DFT results

α-PbO2-type tin(IV) oxide, (100) facet, t_film = 7.2 Å / DFT-PBE / VBM depth below vacuum: 7.92 eV [measured: SnO2 (rutile, P42/mnm): ionisation energy 8.5 eV]
tetragonal SiC (carborundum) (No. 119), neutral Li in an interstitial position (Li_i), (001) biaxial strain ε = +1%, 32-atom cell, Si-rich limit / SevenNet-0 (machine-learned potential) / defect formation energy: 1.22 eV
monoclinic GeO7Sc2Si (No. 8) / rSCAN (remark: doubtful) / orientationally averaged effective hole mass (harmonic average): 2.920 m0
CoNi3B2 (Fmm2), (110) surface, 3.6 Å film / DFT-PBEsol / work function Φ: 4.79 eV
Bi2InSbTe6 (Pm), sheet, 2 layers / PBE+D3(BJ) / mean nearest-neighbor separation: 3.022 Å / vertical height h between the lowest and highest atoms: 17.47 Å / average spacing between adjacent layers: 10.04 Å
orthorhombic TiW7 (No. 65), Ta dopant on a W site (TaW) (site 1 of 4), x_Ta = 7.14% / DFT-r2SCAN / density of electronic states g(E) within roughly 0.4 eV on either side of the Fermi level: 0.564 states/eV per atom
orthorhombic ordered Al0.5In0.5P0.5Sb0.5 (No. 25), neutral antisite P on the Al sublattice (PAl), supercell size: 32 atoms, reference: pure elements / PBE+D3 (remark: doubtful: it includes the strain energy of another functional's geometry) / defect formation energy: 1.80 eV
Fe2RhCo (Cmcm) / MACE-MPA-0 (machine-learned potential) / wavenumber of the lowest-lying optical phonon at the Brillouin zone centre (negative if imaginary): 117.6 cm^-1
monoclinic InSn (No. 12), (010) facet, t_film = 10.2 Å / DFT-PBEsol / work function Φ: 4.03 eV
rhombohedral ordered In0.5Ga0.5Se0.5Te0.5 (No. 160), 2D sheet, 1-layer-thick film / DFT (LDA) (remark: doubtful: it includes the strain energy of another functional's geometry) / enthalpy of formation: -0.28 eV per atom
trigonal Ca2Hg3Sr (No. 164) / DFT (LDA) / density of electronic states g(E) within roughly 0.4 eV on either side of the Fermi level: 0.622 states/eV per atom
rhombohedral PbSe2SnTe (No. 160), 2D sheet, 1-layer-thick film / rev-vdW-DF2 / mean nearest-neighbor separation: 2.843 Å / vertical height h between the lowest and highest atoms: 7.602 Å / unit cell dimension a: 4.079 Å
orthorhombic As2Ga2InP (No. 44), (100) facet, t_film = 6.1 Å / PET-OMAD-S (machine-learned potential) / specific surface energy: 0.69 J/m^2
monoclinic hafnium(IV) oxide, (010) facet, t_film = 10.4 Å / SevenNet-l3i5+D3(BJ) (machine-learned potential) / specific surface energy: 2.64 J/m^2
GaAlSb2 (Cm), (010) surface, 8.4 Å film / PET-OMat-S (machine-learned potential) / specific surface energy: 0.33 J/m^2
cubic YP (yttrium(III) phosphide) (No. 225), (001) facet, t_film = 5.6 Å / DFT-PBEsol / work function Φ: 3.81 eV
monoclinic Al5Co4NbTi2 (No. 6) / SevenNet-0 (machine-learned potential) / VRH shear modulus G: 41.95 GPa / polycrystalline Young's modulus (Hill): 114.7 GPa / Γ-point frequency of the computational cell's topmost phonon branch: 366.6 cm^-1 / enthalpy of mixing ΔH_mix from the Pm end members Ti3Co4Al5 and Nb3Co4Al5: 4.717 meV per atom
tetragonal NaZnSb (sodium zinc antimonide) (No. 129), Ag dopant on a Zn site (AgZn), site fraction 1/8 / DFT-r2SCAN / energy of substitution: 0.21 eV
ordered In0.75Ga0.25Se0.75Te0.125S0.125, 2D sheet / DFT-PBEsol (remark: doubtful) / VBM depth below vacuum: 5.84 eV
orthorhombic Ca3F6MgO (No. 31) / BLYP (remark: doubtful: it includes the strain energy of another functional's geometry) / enthalpy of mixing ΔH_mix from the P42/nmc end members Mg4OF6 and Ca4OF6: 20.09 meV per atom
rock-salt cadmium monoxide / AM05 / calculated band gap: 0.00 eV [measured: optical gap 2.1 eV (mostly optical values, may exceed electronic gap)]
α-quartz beryllium difluoride (No. 152), (0001) facet, t_film = 8.8 Å / DFT-r2SCAN / VBM depth below vacuum: 10.16 eV
orthorhombic ordered W0.5Mo0.5 (No. 65), (100) facet, t_film = 9.4 Å / DFT-PBEsol / density of electronic states g(E) within roughly 0.2 eV on either side of the Fermi level: 0.978 states/eV per atom
alpha-SnO (P4/nmm), sheet, 1 layer / rev-vdW-DF2 / cleavage energy E_cl: 0.41 J/m^2
rhombohedral As2LiSn2 (No. 166), (11-20) facet, t_film = 8.0 Å / DFT-PBEsol / density of electronic states g(E) within roughly 0.2 eV on either side of the Fermi level: 0.312 states/eV per atom
tetragonal ordered PbS0.5Se0.5 (No. 123) / DFT (LDA) / calculated E_LUMO − E_HOMO: 0.075 eV
orthorhombic ordered Hf0.5Ti0.5Ge (No. 51) / DFT-PBE / density of electronic states g(E) within roughly 0.4 eV on either side of the Fermi level: 0.552 states/eV per atom
kesterite-type copper zinc tin sulphide, Ga dopant on a Sn site (GaSn), site fraction 1/4 / SevenNet-0 (machine-learned potential) / energy of substitution: -0.78 eV
fcc cobalt metal, (111) facet, t_film = 16.0 Å / MACE-MPA-0 (machine-learned potential) / specific surface energy: 2.26 J/m^2 [measured: Co (Fm-3m): mean surface energy 2.282 J/m² (high temperature, near melting point)]
chalcopyrite CdGeAs2 (I-42d), Se substituting for As, 1 in 16 / DFT-r2SCAN / calculated E_LUMO − E_HOMO: 0.000 eV
WC-type tantalum(III) nitride, (11-20) facet, t_film = 4.4 Å / DFT-PBE / density of electronic states g(E) within roughly 0.2 eV on either side of the Fermi level: 1.101 states/eV per atom
A15 IrTi3 (No. 223), neutral Ir vacancy defect (VIr), iridium-rich, 32 atoms/cell / DFT-PBE / defect formation energy: 4.73 eV